Calculated properties

With DFT (PBEsol), we obtain for Mn2Pd6Ru [Fmmm, No. 69] (remark: doubtful) an atomic volume of 14.1 Å³ per atom.
With hybrid DFT (HSE06), we obtain for cubic double perovskite strontium aluminum tantalate (+1% biaxial strain in the (110) plane) a calculated energy gap of 4.70 eV.
With r2SCAN+rVV10, we obtain for AlNi2V [P4/mmm, No. 123] (+2% biaxial strain in the (001) plane, other dimensions held) a density of states N(E) averaged over approximately EF ± 0.2 eV of 0.931 states/eV per atom, a Fermi-surface average of vF of 3.223 10⁵ m/s, an elastic strain energy of 11.52 meV/atom and an average in-plane stress (σxx + σyy)/2 (tensile > 0) of 7.685 GPa.
Calculations on cyclododecasulfur (elemental sulfur) (+2.4% biaxial strain in the (010) plane) with rev-vdW-DF2 yield an atomic volume of 26.3 Å³ per atom. As measured, unstrained S (Pnnm) has a volume of 26.05 Å³/atom (diffraction).
With DFT (r2SCAN), we obtain for O8PbSb2Sn [C2/m, No. 12] a harmonic mean of the directional hole effective masses of 1.102 m₀.
Calculations on AlPSe [P2_1/m, No. 11] with DFT (LDA) yield a ΔHf of -0.47 eV atom⁻¹.
With PET-OMat-S (machine-learned potential), we obtain for Sc2RuCu [Fm-3m] an atomic volume of 16.8 Å³ per atom.
With DFT (PBEsol), we obtain for O3SnZr [Amm2, No. 38] a lowest zone-center optical phonon frequency (negative if imaginary) of -141.7 cm⁻¹.
Calculations on Ni7Ti2 [C2/m, No. 12] with DFT (PBEsol) yield a lattice parameter a of 4.473 Å, a cell parameter along the b axis of 7.952 Å, a c of 6.066 Å, a ρ of 8.140 g/cm^3, a mean NN distance of 2.358 Å and a lattice parameter β (conventional cell) of 106.7 deg.
With DFT (PBEsol), we obtain for AgAlMg2Te4 [I-42m, No. 121] an atomic volume of 31.6 Å³ per atom.
Calculations on Ba2GaO6Ta [Fm-3m, No. 225] with LDA+U yield a calculated energy gap of 3.94 eV.
With hybrid DFT (HSE06), we obtain for Fe2NbO9Sr3 [P-3m1, No. 164] a net magnetic moment μ of 0.60 μB/atom.
Calculations on AlC2V5 [P-6m2, No. 187] with DFT (r2SCAN) yield a calculated energy gap of 0.00 eV.
Calculations on AuCa2Pt [Amm2, No. 38] (-1.2% uniaxial strain along [100]) with DFT (PBEsol) yield an atomic volume of 23.2 Å³ per atom.
Calculations on a sheet of TaS2 with DFT (PBEsol) yield a lowest zone-center optical phonon frequency (negative if imaginary) of 226.5 cm⁻¹.
Calculations on Bi2PTe3 [Cm] with r2SCAN+D3(BJ) yield a mean first-shell distance ⟨R⟩ for the Bi site of 3.054 Å.